Simulation summary

## GaAlO₃ (P1, triclinic), neutral Ga vacancy (6-fold site), 30-atom cell
PBE results
net spin moment of the cell: 2.999 μB
largest spin moment on one atom: 0.419 μB

## orthorhombic silicon phosphide, atomically thin sheet, 2 layers
HSE06 results
remark: doubtful: the result may have an error that comes from the set-up or the analysis
electron affinity: 3.75 eV

## Mg4H2O5 (P-3m1), sheet, 2 layers
PBE+D3(BJ) results
calculated band gap: 2.64 eV

## (010)-oriented PdSeS surface (Pca2₁, orthorhombic), 5.7 Å film
optB88-vdW results
work function: 4.90 eV

## AgCuS (silver copper sulfide) (Pnma, orthorhombic), Cd-for-Cu substitution, 25% Cd
RPBE results
calculated gap between filled and empty levels: 0.000 eV

## LaPd₂Sb₂ (P4/nmm, tetragonal), Pb-for-Sb substitution (4-fold site), 25% Pb
rSCAN results
density of states within about 0.4 eV of the Fermi level: 0.429 states/eV per atom

## Cs₂O (caesium oxide) (R3̄m, rhombohedral), (112̄0)-oriented surface, 10.7 Å film
HSE06 results
electron affinity: 1.35 eV
expt.: Cs2O (R-3m): electron affinity = 0.6 eV (approximate)

## ordered Hf₀.₅Zr₀.₅H₂ (Imma, orthorhombic), neutral O in an interstitial position, 24-atom cell, from the pure elements
r2SCAN+D3(BJ) results
remark: doubtful: it includes the strain energy of another functional's geometry
formation energy: -3.32 eV

## (101̄0)-oriented HfTaC₂ surface (R3̄m, rhombohedral), 3.7 Å film
PBE results
remark: doubtful: it includes the strain energy of another functional's geometry
surface energy: 3.02 J/m²

## (001)-oriented FeB-type hafnium monosilicide surface (Pnma, orthorhombic), 10.3 Å film
PBEsol results
remark: doubtful: it includes the strain energy of another functional's geometry
surface energy: 2.61 J/m²

## Ti2CoCu (P21/m), (010) surface, 9.0 Å film
PBEsol results
work function: 3.20 eV

## BiSb₃Te₆ (Pm, monoclinic), atomically thin sheet, 1 layer
PBEsol+D3(BJ) results
calculated band gap: 0.76 eV
expt.: bulk BiSb3Te6 (alloy, R-3m): band gap = 0.17 eV (FTIR absorption edge)

## NiTeSe (P3m1, trigonal), Fe-for-Ni substitution, 1 in 9
rev-vdW-DF2 results
remark: doubtful
net spin moment of the cell: 0.541 μB

## rock-salt scandium mononitride
r2SCAN+rVV10 results
volume: 11.4 Å³ per atom
expt.: volume = 11.46 Å³/atom (diffraction)

## TaNb2Al9 (Immm), (001) surface, 17.2 Å film
r²SCAN results
work function: 4.36 eV

## Na₂TaNbO₆ (C2, monoclinic)
PBEsol results
volume: 13.5 Å³ per atom

## Ni₃Sn (Pmmn, orthorhombic)
PBE results
remark: doubtful
density of states within about 0.2 eV of the Fermi level: 0.680 states/eV per atom

## Cd₂HgS₃ (Imm2, orthorhombic), under -0.75% of biaxial strain in the (001) plane
PBEsol results
lattice constant a: 4.104 Å
lattice constant b: 12.30 Å
lattice constant c: 5.900 Å

## ScAlBr₄Cl₂ (P1̄, triclinic)
PW91 results
hole mass (harmonic mean over directions): 0.785 m_e

## (0001)-oriented hcp copper surface, 8.3 Å film
PBEsol results
surface energy: 1.64 J/m²
expt.: Cu (Fm-3m): mean surface energy = 1.7 J/m² (approximate, solid-vapour)

## In₃AsSb₂ (Imm2, orthorhombic), under -0.75% of biaxial strain in the (100) plane ({110} on the underlying cubic axes)
r²SCAN results
calculated gap between filled and empty levels: 0.000 eV

## cubic CsO₄Cl
revTPSS results
remark: doubtful: it includes the strain energy of another functional's geometry
formation energy: -0.60 eV per atom
expt.: CsO4Cl (Pnma): formation enthalpy = -443.1 kJ/mol (298 K)

## In₃Ga₂P₂As₃ (R3m, rhombohedral)
PBE results
lowest optical phonon at the zone centre (negative if imaginary): 34.62 cm⁻¹

## WMoSe₃Te (P3m1, trigonal), neutral W vacancy, 24-atom cell
PBE+D3(BJ) results
mean outward shift of the defect site's first shell of neighbours: -0.006 Å
largest shift of a host atom: 0.081 Å